1. CdPb5Se3Te3 in P3m1, no. 156: MACE-MPA-0 (machine-learned potential) (remark: without LO-TO splitting) top optical phonon 158 cm⁻¹
2. SnAg5Ca5Li in Imm2, no. 44: MACE-MPA-0 (machine-learned potential) volume 24.8 Å³ per atom
3. VZn2Se4 in I-4, no. 82, +2.4% biaxial strain in the (001) plane: r²SCAN volume 24.8 Å³ per atom
4. InCuTe2 in Pmn21, no. 31, +1.5% biaxial strain in the (001) plane: HISS theoretical smallest direct gap 0.766 eV, energy relative to the unstrained cell 2.416 meV/atom, mean in-plane stress, positive in tension 0.853 GPa [observed: unstrained InCuTe2 (chalcopyrite, I-42d): band gap 0.95 eV (298 K)]
5. GeS in Pmma, no. 51: r²SCAN+D3(BJ) volume 26.2 Å³ per atom [observed: GeS (Pnma): volume 20.54 Å³/atom (diffraction)]
6. In4Al3As4Bi3 in R3m, no. 160: PET-OMAD-S (machine-learned potential) elastic constant C44 14.52 GPa, Poisson's ratio (Hill average) 0.337, longitudinal speed of sound in a polycrystal 3.448 km/s, transverse speed of sound in a polycrystal 1.711 km/s, elastic Debye temperature 184.9 K
7. Al2Ir2FeMnTi2 in P-4m2, no. 115: HSE06 (remark: doubtful: the run may have ended in a false, metastable or unconverged electronic or spin state) density of states within about 0.2 eV of the Fermi level 0.250 states/eV per atom, spin polarisation near the Fermi level -99.86 %, largest spin moment on one atom 1.710 μB
8. fergusonite TaLuO4 in C2/c, no. 15: TASK theoretical smallest direct gap 5.353 eV